{"compound": "ZrTa3C4", "space_group": "C2/m", "system": "+1.6% uniaxial strain along [100]", "method": "vdW-DF-cx", "density of states within about 0.2 eV of the Fermi level [states/eV per atom]": 0.300}
{"compound": "alpha-PbO2-type GeO2", "method": "PET-OMAD-S (machine-learned potential)", "volume [Å³ per atom]": 9.2, "observed": "GeO2 (P42/mnm): volume 9.20 Å³/atom (diffraction)"}
{"compound": "MgLa2SiSe6", "space_group": "R-3", "method": "r2SCAN meta-GGA", "energy of formation [eV per atom]": -1.45}
{"compound": "Mg8TiSi3O16", "space_group": "Pm", "method": "rigid-ion Morse (force field)", "lowest optical phonon at the zone centre (negative if imaginary) [cm⁻¹]": 58.49}